Simulation summary

Hf2ZrS4Se2 (C2/m, #12) / PBE+D3(BJ) / lattice constant a: 13.42 Å / unit cell dimension b: 3.651 Å / c: 8.577 Å
beta-silicon nitride (P63/m, #176) / GGA-PBE / lattice constant a: 7.686 Å / c: 2.934 Å / mass per unit volume: 3.104 g/cm3 / average nearest-neighbor distance: 1.750 Å / closest atom–atom distance: 1.748 Å; vs measured: a = 7.608, c = 2.911 Å (hexagonal, 298 K, hexagonal form with the shorter c axis), density = 3.187 g/cm³ (β, theoretical density from lattice)
HfZrO4 (Pmmn) / r²SCAN / lattice constant a: 3.582 Å / unit cell dimension b: 3.582 Å / c: 10.40 Å / mass per unit volume: 8.307 g/cm3 / average nearest-neighbor distance: 2.064 Å / closest atom–atom distance: 2.057 Å
LaNi2SnSi (I4mm, #107), In_{Si}, 1 of 5 replaced / GGA-PBE / lattice constant a: 4.357 Å / c: 10.15 Å / mean dopant–neighbour distance over the 4 closest atoms: 2.749 Å / ΔV_atom/V_atom: 2.799 %
NaLi2H3 (P-3m1, #164), Ca_{Na}, 1 of 9 replaced / GGA-PBEsol / lattice constant a: 3.069 Å / c: 7.444 Å / mean dopant–neighbour distance over the 6 closest atoms: 2.273 Å / ΔV_atom/V_atom: 2.221 %
WMoS2Te2 (P3m1, #156) / rVV10 / lattice constant a: 3.400 Å / c: 13.25 Å
K3NbO8 (I-42m) / r²SCAN / lattice constant a: 6.815 Å / c: 7.745 Å; vs measured: a = 6.79, c = 7.88 Å (K3CrO8 type)
monoclinic wolframite scandium niobate / GGA-PBEsol / lattice constant a: 4.813 Å / unit cell dimension b: 5.666 Å / c: 5.076 Å / mass per unit volume: 4.845 g/cm3 / average nearest-neighbor distance: 1.940 Å / β (conventional cell): 91.16 °
Ti2HfCN2 (Imm2, #44) / r²SCAN / lattice constant a: 3.102 Å / unit cell dimension b: 4.360 Å / c: 9.322 Å
YSc2InN4 (I-4m2, #119), Sn_{In}, doped at 1 in 5, biaxially strained by -0.75% in the (001) plane / GGA-PBEsol / lattice constant a: 4.591 Å / c: 9.252 Å / mean dopant–neighbour distance over the 6 closest atoms: 2.280 Å / ΔV_atom/V_atom: -0.298 %
VWMoSi6 (Fmm2, #42) / GGA-PBE / lattice constant a: 4.526 Å / unit cell dimension b: 7.853 Å / c: 13.56 Å / mass per unit volume: 6.878 g/cm3 / average nearest-neighbor distance: 2.588 Å / closest atom–atom distance: 2.577 Å
Ti3Pd5 (P4/mmm, #123), Li_{Pd} (next to 5 Pd and 5 Ti), 1 of 20 replaced / GGA-PBE / lattice constant a: 3.295 Å / c: 11.52 Å / mean dopant–neighbour distance over the 10 closest atoms: 2.734 Å / ΔV_atom/V_atom: -0.387 %
FeMoAs2 (Pmn21, #31) / GGA-PBE / lattice constant a: 3.348 Å / unit cell dimension b: 5.810 Å / c: 6.343 Å
MnGa, film, in (101) orientation,, around 9 Å thick, {111} surface in the parent cubic setting / GGA-PBE / lattice constant a: 2.716 Å / unit cell dimension b: 4.554 Å / average nearest-neighbor distance: 2.635 Å / thickness d from the bottommost to the topmost atom: 6.963 Å
hexagonal diamond tin, Sb_{Sn}, 1 of 36 replaced / GGA-PBEsol / lattice constant a: 4.620 Å / c: 7.582 Å / mean dopant–neighbour distance over the 4 closest atoms: 2.886 Å / ΔV_atom/V_atom: 0.421 %
Cd5ZnSSe5 (Cm, #8), Au_{Cd} (site 1 of 5), 20% Au-doped / GGA-PBE / lattice constant a: 22.37 Å / unit cell dimension b: 4.232 Å / c: 7.388 Å / mean dopant–neighbour distance over the 4 closest atoms: 2.596 Å / ΔV_atom/V_atom: -2.106 %
Ti4VN5 (Immm) / r²SCAN / lattice constant a: 2.980 Å / unit cell dimension b: 4.216 Å / c: 14.89 Å / mass per unit volume: 5.548 g/cm3 / average nearest-neighbor distance: 2.097 Å / closest atom–atom distance: 2.082 Å
SnGe3Se3Te (Pm, #6) / rev-vdW-DF2 / lattice constant a: 4.456 Å / unit cell dimension b: 4.042 Å / c: 11.43 Å / β (conventional cell): 90.77 °
ZrSi2 (Cmcm) / GGA-PBE / lattice constant a: 3.703 Å / unit cell dimension b: 14.79 Å / c: 3.678 Å / mass per unit volume: 4.860 g/cm3 / average nearest-neighbor distance: 2.583 Å / closest atom–atom distance: 2.418 Å; vs measured: a = 3.72, b = 14.76, c = 3.67 Å (diffraction, on the paper's own axes), density = 4880 kg/m³ (orthorhombic)
SiPBr (Ima2, #46), S_{Br}, 1 of 10 replaced / PBE+D3(BJ) / lattice constant a: 5.731 Å / unit cell dimension b: 4.911 Å / c: 11.14 Å / mean dopant–neighbour distance over the 2 closest atoms: 2.165 Å / ΔV_atom/V_atom: -1.038 %
WMoO6 (P21, #4) / GGA-PBEsol / lattice constant a: 3.902 Å / unit cell dimension b: 7.441 Å / c: 7.603 Å
TiSn3Se8 (P2/m, #10) / PBE+D3(BJ) / lattice constant a: 5.835 Å / unit cell dimension b: 7.595 Å / c: 6.594 Å / mass per unit volume: 5.886 g/cm3 / average nearest-neighbor distance: 2.645 Å / β (conventional cell): 90.47 °
Ga5AlAs6 (Pm) / r²SCAN / lattice constant a: 6.945 Å / unit cell dimension b: 4.010 Å / c: 9.811 Å
Sb4Te5Se (P1, #1), Bi_{Te} (site 2 of 5), 1 of 20 replaced / GGA-PBEsol / lattice constant a: 4.229 Å / unit cell dimension b: 7.320 Å / c: 10.18 Å / mean dopant–neighbour distance over the 3 closest atoms: 3.055 Å / ΔV_atom/V_atom: -0.324 %